- KAuS in Cmcm: r²SCAN volume per atom 27.6 Å^3/atom [experiment: volume = 26.89 Å³/atom (diffraction)]
- SrMg2PtGa in I4mm: M06-SX calculated bandgap energy 0.00 eV
- MnFe in P-6m2: GGA-PBEsol elastic constant C13 172.5 GPa, elastic constant C33 638.2 GPa, elastic constant C44 183.6 GPa, Poisson's ratio (Voigt–Reuss–Hill average) 0.261, aggregate compressional wave velocity V_P 7.841 km s⁻¹, aggregate shear-wave velocity V_S 4.460 km s⁻¹
- ZrCu5 in F-43m: SCAN+rVV10 N(E) within ~0.2 eV of E_F 0.525 states/eV per atom
- GaBAsSb in Pmm2, at 3 GPa: OFR2 N(E) within ~0.2 eV of E_F 0.034 states/eV per atom
- RbK2NaI4 in P2/m: GW (G₀W₀@r²SCAN) calculated bandgap energy 6.22 eV
- YAlN2 in P3m1: GGA-PBEsol lowest zone-centre optic mode frequency (negative when imaginary) 169.9 cm^-1, one-third of the trace of the high-frequency dielectric tensor 6.256, mean phonon thermal conductivity κ_ph at a temperature of 300 K 22.63 W/(m·K), in-plane (⊥ c) lattice thermal conductivity at 300 K 24.19 W/(m·K), lattice thermal conductivity parallel to c (300 K) 19.52 W/(m·K), κ_l,avg (300 K, no isotope scattering) 22.64 W/(m·K)
- LaAgMgCd4 in P4/mmm: GGA-PBEsol (remark: without LO-TO splitting) highest Γ-point phonon frequency 192 cm^-1
- MgCdHg4Te6 in P3m1, +1% biaxial strain in the (0001) plane: GGA-PBEsol (remark: without LO-TO splitting) highest Γ-point phonon frequency 250 cm^-1
- Sc6As3TeSe2 in C2/m: GGA-PBEsol volume per atom 20.6 Å^3/atom
- MgHg4SSeTe3 in Cm: GGA-PBEsol heat of formation -0.35 eV atom⁻¹
- HfPtS2Se2 in Cm: PET-MAD-S 1.6+D3(BJ) (machine-learned potential) (remark: doubtful: the cells may differ in a second way, such as a distortion that only some of them made, so their differences needn't come from the stated change) Hill-averaged shear modulus G_H 19.27 GPa, VRH Young's modulus 49.41 GPa
- Sc7In in Fm-3m: sX-LDA N(E) within ~0.2 eV of E_F 0.887 states/eV per atom
- La2Ni3Si in P-6m2: r²SCAN crystal density 6.753 g/cc, average nearest-neighbor distance ⟨d_NN⟩ 2.601 Å, a-axis lattice constant 4.068 Å, unit cell dimension c 8.269 Å, mean distance between the silicon site and the 3 closest atoms 2.349 Å
- Cu2SiSe3 in Imm2: GGA-PBEsol Γ-point frequency of the computational cell's topmost phonon branch 420.9 cm^-1
- NiAs-type titanium monosulfide: LDA N(E) within ~0.4 eV of E_F 0.636 states/eV per atom
- Be3Mg3S5Te in P3m1: r²SCAN hole conductivity effective mass (directional harmonic mean) 0.388 m_0
- wurtzite boron phosphide, +1.6% uniaxial strain along [0001]: GFN1-xTB (tight binding) calculated smallest valence-to-conduction band gap at the same k-point 2.425 eV [experiment: BP (F-43m): smallest direct gap = 4.25 eV (film, photo- and electroreflectance)]
- Ta2Al in P63/mmc: RPA@r²SCAN (remark: doubtful: it includes the strain energy of another functional's geometry) heat of formation -0.12 eV atom⁻¹ [experiment: Ta2Al (P42/mnm): formation enthalpy = -34.2 kJ/mol (298 K, Knudsen effusion mass spectrometry)]
- NbW3 in Immm, at 4 GPa: r²SCAN+SOC volume per atom 16.1 Å^3/atom
- L10 NiFe in P4/mmm, +1.5% uniaxial strain along [100]: LDA (remark: doubtful) average band velocity magnitude at E_F 3.653 10⁵ m/s
- full-Heusler TiRu2Al: AM05 N(E) within ~0.4 eV of E_F 0.829 states/eV per atom
- MgCN2 in P63/mmc: r²SCAN lowest zone-centre optic mode frequency (negative when imaginary) 38.16 cm^-1, mean phonon thermal conductivity κ_ph at a temperature of 300 K 24.36 W/(m·K), in-plane (⊥ c) lattice thermal conductivity at 300 K 24.02 W/(m·K), lattice thermal conductivity parallel to c (300 K) 25.05 W/(m·K), κ_l,avg (300 K, no isotope scattering) 25.21 W/(m·K)
- Lu2RuNi3 in R-3m: r²SCAN+rVV10+SOC N(E) within ~0.2 eV of E_F 0.910 states/eV per atom
- KZn2BO3Cl2 in R32: r²SCAN (remark: without LO-TO splitting) highest Γ-point phonon frequency 1269 cm^-1
- PdPtNi2Te8 in C2/m: LDA (remark: doubtful: it includes the strain energy of another functional's geometry) heat of formation -0.27 eV atom⁻¹
- Ru3AlNi2 in P3m1: PET-OMat-S (machine-learned potential) elastic constant C44 101.1 GPa, Poisson's ratio (Voigt–Reuss–Hill average) 0.286, aggregate compressional wave velocity V_P 6.265 km s⁻¹, aggregate shear-wave velocity V_S 3.431 km s⁻¹, Debye temperature (elastic) 485.0 K
- LaCuAl3 in I4mm: r²SCAN volume per atom 19.6 Å^3/atom
- Ta2AlSn3 in Fmm2: PET-OMat-S (machine-learned potential) heat of formation 0.07 eV atom⁻¹
- Cs2CaSe2 in Ibam: LDA volume per atom 38.2 Å^3/atom
- ordered In0.5Al0.5S in C2/m: GGA-PBEsol volume per atom 24.7 Å^3/atom
- YZrB4 in P6/mmm: r²SCAN volume per atom 11.1 Å^3/atom